DFT results

compound; space group; system; expt.; theory; mean atomic volume [Å3/atom]
CoN; F4̄3m; uniaxial strain ε = -1.5% along [110]; -; PBEsol; 9.2
perovskite LaLuO₃; -; +2% (001) biaxial strain; -; PET-MAD-S 1.6 (machine-learned potential); 14.8
GeC; R3̄m; +3% (101̄0) biaxial strain; -; r2SCAN; 13.0
InCl2Br; Cm; -; -; r²SCAN+D3(BJ); 28.5
TaVSi₂Sb₂; P4mm; -; -; PBEsol; 16.9
PdSb₂; Pnnm; uniaxial strain ε = +2.4% along [010]; unstrained PdSb2 (Pa-3): volume = 22.45 Å³/atom (diffraction); PBEsol; 23.6
Ga₅PAs₃Sb; Imm2; -; -; LDA; 22.7
Si7C; Amm2; -1% biaxial strain in the (010) plane; -; r2SCAN; 17.2